| Crystal | Space group | System | experiment | Theory | Result |
|---|---|---|---|---|---|
| MgGa2GeN4 | Pmn21 | (010) surface plane | - | DFT-r2SCAN | semilocal ionisation energy 6.18 eV; semilocal electron affinity 3.38 eV |
| NaCuO | I4/mmm | - | volume 15.27 Å³/atom (diffraction) | DFT-HSE06 | volume 15.3 Å³/atom |
| L12 VRh3 | - | (221) surface plane | - | DFT-r2SCAN | work function 4.62 eV |
| CaHfIr | P4/nmm | (001) surface plane | - | DFT-r2SCAN | adsorption energy of whole H2O in r2SCAN -0.83 eV |
| NdMg12 | I4/mmm | (112) surface | - | DFT-r2SCAN | work function 3.50 eV |
| antiperovskite Ca3PbO | Pm-3m | - | - | DFT-r2SCAN | net magnetic moment 0.00 μB/atom |
| Mg7ZnNi16O32 | I-42m | - | - | r2SCAN+U | shear modulus 65 GPa; Young's modulus 173 GPa |
| Ba2HfTiO6 | Fm-3m | ion: H, by: interstitial, directions: 3 | - | HSE06 (on a learned potential's structures, which DFT didn't relax again where its forces were small, with any size correction from that potential's own relaxations, and in HSE06's lattice) | migration barrier for interstitial H in all three directions, by HSE06 0.63 eV |